Calculated properties

In the lab, BaHf0.5Ti0.5O3 (alloy, amorphous) shows an optical gap of 4.6 eV (film, direct allowed transition fit, spectroscopic ellipsometry). HSE06 hybrid DFT predicts that cubic Ba$_2$HfTiO$_6$ (Fm-3m) (remark: doubtful: the cells may differ in a second way, such as a distortion that only some of them made, so their differences needn't come from the stated change) has a calculated bandgap energy of 4.02 eV.

GGA-PBE gives cubic double perovskite cesium silver indium bromide (1.5 GPa) (remark: without LO-TO splitting) an ω$_{max}$(Γ) of 169 cm⁻¹.

GFN1-xTB (tight binding) gives Si6GeSn5 (P3m1) a cell volume per atom of 26.5 Å3/atom.

SevenNet-0 (machine-learned potential) gives MgCu4Sn (F-43m) a cell volume per atom of 14.7 Å3/atom.

GGA-PBE gives cubic Ta$_2$MoHg (Fm-3m) (4 GPa) (remark: doubtful) a DOS at the Fermi level of 0.236 states/eV per atom and an avg. Fermi velocity v$_F$ of 2.371 10⁵ m/s.

LDA+U gives monoclinic ordered Hf$_{0.75}$Ti$_{0.25}$S$_2$ (P2/m) a calculated bandgap energy of 0.42 eV.

r2SCAN meta-GGA predicts that cubic KCrH$_3$ (Pm-3m) (remark: doubtful) has an electronic density of states near the Fermi level (within about 0.2 eV) of 0.111 states/eV per atom and a spin polarization ratio near the Fermi energy of 100 %.

Measurements on BN (hexagonal (h-BN), P63/mmc) find a smallest direct gap of 6.4 eV (film, 300 K, photocurrent spectroscopy). PBE0 predicts that hexagonal boron nitride (4.5 GPa) has a calculated minimum direct band gap of 5.125 eV.